Simulation summary

BeCd3Se2Te2 in Pmm2, fixed BeMg3Se2Te2 cell by DFT-PBEsol (remark: doubtful) → ε∞ (isotropic average) 8.191, directionally averaged long-wavelength refractive index 2.862
Na2HgSnSe2S2 in C2 by DFT (r2SCAN) → ε∞ (isotropic average) 4.985, directionally averaged long-wavelength refractive index 2.233
ordered PbS0.25Te0.75 in C2/m, under uniaxial strain of -1.5% in the [010] direction by DFT (r2SCAN) (remark: doubtful) → ε∞ (isotropic average) 20.45, directionally averaged long-wavelength refractive index 4.522
RbCdPO4 in I-4 by DFT-PBEsol → ε∞ (isotropic average) 2.553, directionally averaged long-wavelength refractive index 1.598, extraordinary minus ordinary refractive index -0.011
CaSc2O4 in Fd-3m by DFT (r2SCAN) → ε∞ (isotropic average) 3.781, directionally averaged long-wavelength refractive index 1.945, extraordinary minus ordinary refractive index 0.000
Cs3Ag2Cl2Br3 in I4/mmm by DFT-PBEsol → ε∞ (isotropic average) 3.236, directionally averaged long-wavelength refractive index 1.799, extraordinary minus ordinary refractive index -0.048
SrGe2S3 in P-3m1 by DFT (LDA) (remark: doubtful) → ε∞ (isotropic average) 13.24, directionally averaged long-wavelength refractive index 3.638
LaAlO3 in P6_3/mmc by GAM → ε∞ (isotropic average) 3.999, directionally averaged long-wavelength refractive index 2.000, extraordinary minus ordinary refractive index -0.033; vs experimental value: LaAlO3 (R-3c): refractive index = 2 (at 1240 nm, spectroscopic ellipsometry); LaAlO3 (perovskite, R-3c): electronic permittivity = 4.51 (single crystal, FTIR reflectivity with factorized TO-LO fit)
CdAsS2Br in C2/m by EV93 (remark: doubtful) → ε∞ (isotropic average) 7.122, directionally averaged long-wavelength refractive index 2.669
CsO2Cl in Cmcm by DFT-PBEsol → ε∞ (isotropic average) 2.659, directionally averaged long-wavelength refractive index 1.631, frequency of the lowest Γ-point optical mode (negative values denote imaginary frequencies) 19.65 1/cm
NaIBr6 in R-3 by DFT-PBEsol → ε∞ (isotropic average) 5.552, directionally averaged long-wavelength refractive index 2.356
GaNbO4 in F-43m, under uniaxial strain of +1.5% in the [110] direction by DFT (r2SCAN) → ε∞ (isotropic average) 2.352, directionally averaged long-wavelength refractive index 1.534
CsMgH3 in R-3m by N12 → ε∞ (isotropic average) 3.579, directionally averaged long-wavelength refractive index 1.892, extraordinary minus ordinary refractive index 0.000
CaPbHfZrO6 in Cm by DFT-PBEsol → ε∞ (isotropic average) 5.542, directionally averaged long-wavelength refractive index 2.354
AuAlS2 in C2/c by DFT (r2SCAN) → ε∞ (isotropic average) 7.694, directionally averaged long-wavelength refractive index 2.774
Fr2AgBiBr3Cl3 in Fmm2 by r²SCAN+D3(BJ)-ATM → ε∞ (isotropic average) 4.234, directionally averaged long-wavelength refractive index 2.058